We ran DFT (r2SCAN) on rhombohedral AgSr2Sb in R-3m, no. 166 and found that its atomic volume is 31.3 A^3/atom. We ran PET-OMAD-S (machine-learned potential) on monoclinic Pb2HgI4 in C2/m, no. 12 and found that its atomic volume is 46.9 A^3/atom. When body-centered cubic Au is calculated with DFT-PBEsol, the atomic volume is 17.1 A^3/atom. Experiment gives Au (Fm-3m) a volume of 16.96 Å³/atom (diffraction). We ran revTPSS on tetragonal Sc2AgAsSe2 in I-4m2, no. 119 (+1% strain applied along the [100] axis) and found that its atomic volume is 27.7 A^3/atom. When tetragonal Mo2NbTa in P4/mmm, no. 123 is calculated with DFT (LDA), the atomic volume is 16.0 A^3/atom. We ran MACE-MPA-0 (machine-learned potential) on cubic GaBi3O in Pm-3m, no. 221 and found that its atomic volume is 25.7 A^3/atom. When hexagonal In2PdMg6 in P-62m, no. 189 is calculated with DFT (r2SCAN), the atomic volume is 21.1 A^3/atom. We ran DFT-PBEsol on SrZn2 in P6/mmm and found that its atomic volume is 24.1 A^3/atom. As measured, SrZn2 (Imma) has a volume of 24.28 Å³/atom (diffraction). When tetragonal CuNiZrSi2 in I-4m2, no. 119 is calculated with HISS, the atomic volume is 13.7 A^3/atom. We ran DFT (LDA) on trigonal Al4N3P in P3m1, no. 156 and found that its atomic volume is 12.2 A^3/atom. When cubic Al2RuPt in Fm-3m, no. 225 is calculated with GAM, the atomic volume is 13.8 A^3/atom. We ran DFT-PBEsol on orthorhombic Ni2LaCaSi4 in Amm2, no. 38 and found that its atomic volume is 17.0 A^3/atom.